Calculated properties

| Formula | Space group | System | Method | Result | expt. |
|---|---|---|---|---|---|
| As4O2S2TeSe | Cm | - | PBEsol | directionally averaged hole effective mass (harmonic mean) 0.480 m₀ | - |
| hexagonal RbLuS2 | P63/mmc, #194 | - | SOGGA | volume 25.0 Å^3/atom | RbLuS2 (R-3m): volume = 26.25 Å³/atom (293 K, diffraction) |
| rhombohedral Ga3AlAs3Sb | R3m, #160 | +2.4% shear, axes [0001] and [1-100] | GFN1-xTB (tight binding) | lowest Γ-point phonon frequency excluding acoustic modes (imaginary reported as negative) 15.11 1/cm | - |
| L12 TiIr3 | Pm-3m | - | optB88-vdW | volume 14.6 Å^3/atom | volume = 14.36 Å³/atom (diffraction) |